Computed values

1. CuF2 (space group #61), uniaxial strain ε = +0.5% along [100]: LDA+U largest spin moment on one atom 0.775 μB, energy relative to the unstrained cell 0.069 meV/atom, uniaxial stress, positive in tension 0.456 GPa; vs observed: CuF2 (P21/c): ordered moment 0.75 μB (for Cu, at 1.9 K, by neutron diffraction, on a powder)
2. Cu2FeWSb2 (space group #99), uniaxial strain ε = +3% along [110]: PBEsol (remark: doubtful: the average over energy may be far from the value at the Fermi level itself, and can even change the other way) density of states within about 0.4 eV of the Fermi level 0.729 states/eV per atom
3. Mg4ZnO5 (space group I4/m): PBE (remark: doubtful) hole mass (harmonic mean over directions) 2.581 m_e
4. Be5S4Se (space group #119): PBEsol (remark: without LO-TO splitting) highest zone-center phonon frequency 654 cm-1
5. WSSe (space group P-6m2), P-6m2 order with 7% unlike pairs: LDA (remark: doubtful: it includes the strain energy of another functional's geometry) formation energy -0.81 eV/atom
6. Sb2B3N5 (space group #160), at p = 10 GPa: PBEsol change in volume -4.782 %
7. spinel Cr2FeO4, +1% isotropic strain within the (001) plane: MACE-MPA-0 (machine-learned potential) volume 11.2 Å³/atom; vs observed: unstrained Cr2FeO4 (Fd-3m): volume 10.50 Å³/atom (diffraction)
8. Al3PdNiNd (space group #194), -1.5% isotropic strain within the (0001) plane: PBEsol net magnetic moment 0.56 μB/atom